Calculated properties

* InGaSe2, sheet, +1.6% uniaxial strain in its plane, at right angles to a shortest lattice vector: GGA-PBE elastic strain energy 1.271 meV/atom, in-plane uniaxial stress (+ tensile, − compressive) 0.846 N/m
* hcp aluminium: MACE-MPA-0 (machine-learned potential) atomic volume 16.5 Å³/atom; vs measured: Al (Fm-3m): volume = 16.41 Å³/atom (diffraction)
* Pb2SnNb3O9 (P-3m1), -1% [11-20] uniaxial strain: GGA-PBEsol c-axis lattice parameter 6.998 angstrom, density 8.066 g cm⁻³, average nearest-neighbor distance ⟨dNN⟩ 2.180 angstrom, minimum first-shell distance around O 2.015 angstrom, d_max from O to its first coordination shell 2.019 angstrom, ⟨ε⊥⟩ 0.471 %
* TiZrS4 (P3m1), +1.5% uniaxial strain along [11-20]: WC (remark: doubtful: the gap is so narrow that the bands may be inverted) hole effective mass mh* harmonically averaged over directions 0.538 m₀